DFT results

## ordered Ru₂Ge₀.₅Si₀.₅ in P-6m2
r²SCAN results
magnetization M: 0.44 μB/atom

## Pt3PdGe4 in Pm
RPBE results
remark: doubtful: it includes the strain energy of another functional's geometry
E_form: -0.37 eV/atom

## MnWP₂ in P-6m2, 3 GPa
SCAN results
magnetization M: 0.00 μB/atom

## SrPb3 in Pm-3m, +3% biaxial strain in the (111) plane
PBEsol results
mean density of states in a window of roughly ±0.2 eV centred on EF: 0.345 states/eV per atom
total energy per atom referenced to zero strain: 12.17 meV atom⁻¹
average in-plane stress (σxx + σyy)/2 (tensile > 0): 2.029 GPa

## BiLiOS in P4/nmm
vdW-DF-cx results
E_form: -1.26 eV/atom

## SnS in Pnma
HSE06 results
remark: doubtful: the k-points may have missed a band edge, or a crossing of bands
calculated bandgap: 1.08 eV
observed: band gap 1.08 eV (orthorhombic, single crystal, 300 K, indirect, optical absorption)

## wurtzite Si₀.₅Ge₀.₅ in P6₃mc
LDA results
E − E(I-4m2): -266.4 meV atom⁻¹

## InAlO₃ in R-3c
vdW-DF-cx results
remark: without LO-TO splitting
highest phonon wavenumber at q = 0 (without LO–TO splitting): 704 cm⁻¹

## ordered W₀.₅Mo₀.₅S₁.₅Te₀.₅ in P3m1
PET-OMat-S+D3(BJ) (machine-learned potential) results
remark: without LO-TO splitting
highest phonon wavenumber at q = 0 (without LO–TO splitting): 449 cm⁻¹

## LiLaSb₂O₇ in I-4m2, (001) biaxial strain, ε = -1.5%
LDA results
strain component in the direction normal to (001): 2.224 %

## ordered ZnTa₀.₅Nb₁.₅Ge₂Sb in I4mm
PBEsol results
E_form: -0.12 eV/atom

## CdZnS2 in P-4m2
PBE results
remark: without LO-TO splitting
highest phonon wavenumber at q = 0 (without LO–TO splitting): 292 cm⁻¹

## ordered Ga₀.₂₅Al₀.₇₅P in Pmm2
LDA results
remark: doubtful: it includes the strain energy of another functional's geometry
E_form: -0.25 eV/atom

## V₂WTiO₈ in Pm
SevenNet-l3i5 (machine-learned potential) results
softest optical mode frequency at q = 0 (negative if unstable): 76.22 cm⁻¹

## SnSSe in C2/m, uniaxial strain ε = +1% along [010]
r²SCAN results
calculated bandgap: 0.90 eV
observed: SnSSe (alloy, P-3m1): band gap 1.59 eV (nanostructure, diffuse reflectance)

## Al3As2Sb in P3m1
r²SCAN results
hole conductivity effective mass (directional harmonic mean): 0.299 m_e